DFT results

formula	symmetry	system	functional	remark	result	expt.
Sc2NiGa	P4/mmm, tetragonal	-	r2SCAN	-	volume 17.1 Å³ per atom	-
Mo3Ru	Immm	-	LDA	-	density of states within about 0.2 eV of the Fermi level 0.925 states/eV per atom; mean Fermi velocity 4.271 10⁵ m/s	-
NbSe	P-6m2	on the lattice of NbS	r2SCAN	without LO-TO splitting	highest zone-center phonon 346 cm⁻¹	-
AgIn5	P4/mmm, tetragonal	-	MS2	-	calculated band gap 0.00 eV	-
AgInTe2	I-42d, tetragonal	-	PBEsol	without LO-TO splitting	highest zone-center phonon 165 cm⁻¹	highest zone-centre phonon 168 cm⁻¹ (far-infrared reflectivity)
La3TlZn2	P-3m1	-	PBEsol	doubtful: the cell and its end members may not have kept one structure	energy of mixing from LaTl and LaZn in the Pm-3m structure 20.84 meV/atom	-
AlGe2Sb	I-42d, tetragonal	lattice parameters set to GaGe2Sb values	HISS	-	calculated band gap 1.06 eV	-
Cu2CdSnSe2Te2	Fmm2	-	PBEsol+D3(BJ)	-	volume 25.8 Å³ per atom	-
ordered Ta2Mo0.5W2.5	P4/mmm, tetragonal	-	PBEsol	-	lowest optical phonon at the zone centre (negative if imaginary) 48.49 cm⁻¹	-
V2W3C2N3	P-6m2, hexagonal	-	SCAN	-	density of states within about 0.2 eV of the Fermi level 0.233 states/eV per atom	-
TiPdAs	P-62m, hexagonal	-	PBEsol	-	formation energy -0.78 eV per atom	-
NbVW2	F-43m, cubic	-	PBEsol	-	density of states within about 0.2 eV of the Fermi level 0.765 states/eV per atom; mean Fermi velocity 6.050 10⁵ m/s; shear modulus (Hill average) 74.35 GPa; Young's modulus (Hill average) 203.2 GPa; elastic constant C11 397.1 GPa; elastic constant C12 181.6 GPa	-
MnGaP2O8	C2, monoclinic	-	BEEF-vdW	-	volume 14.4 Å³ per atom	-
Na2TaNbO6	Imm2	-	mBJ	-	calculated band gap 3.33 eV	-
BaZnTe2O7	Ama2, orthorhombic	(001)-plane biaxial strain: -3%	r2SCAN	-	energy relative to the unstrained cell 17.21 meV/atom; mean in-plane stress, positive in tension -6.753 GPa	-
Ti3NbW2Al2	I4mm, tetragonal	-	LDA (VWN)	-	density of states within about 0.4 eV of the Fermi level 0.633 states/eV per atom	-
SnSi5	C2/m, monoclinic	-	PBEsol	without LO-TO splitting	highest zone-center phonon 492 cm⁻¹	-
BaWAs3	C2/m, monoclinic	pressure: 3 GPa	r2SCAN+SOC	-	density of states within about 0.2 eV of the Fermi level 0.331 states/eV per atom	-
CsRbLi2Se2	P4mm, tetragonal	-	PET-OMat-S (machine-learned potential)	without LO-TO splitting	highest zone-center phonon 334 cm⁻¹	-
K2AgTlI4	P2/m, monoclinic	-	PET-OMat-S (machine-learned potential)	-	formation energy -1.03 eV per atom	-
MgPt3O6	Cmmm, orthorhombic	-	HSE06	-	calculated smallest direct gap 1.311 eV	-
Ag3PS4	Pmn2_1, orthorhombic	-	PBEsol	-	lowest optical phonon at the zone centre (negative if imaginary) 30.16 cm⁻¹	-
BaSi2	P6/mmm, hexagonal	(11-20)-plane biaxial strain: -3%	LDA	without LO-TO splitting	highest zone-center phonon 457 cm⁻¹	BaSi2 (orthorhombic, Pnma): highest zone-centre phonon 486 cm⁻¹ (film, Raman microscopy)
Nb6Cr	C2/m	-	vdW-DF-cx	-	density of states within about 0.2 eV of the Fermi level 1.278 states/eV per atom	-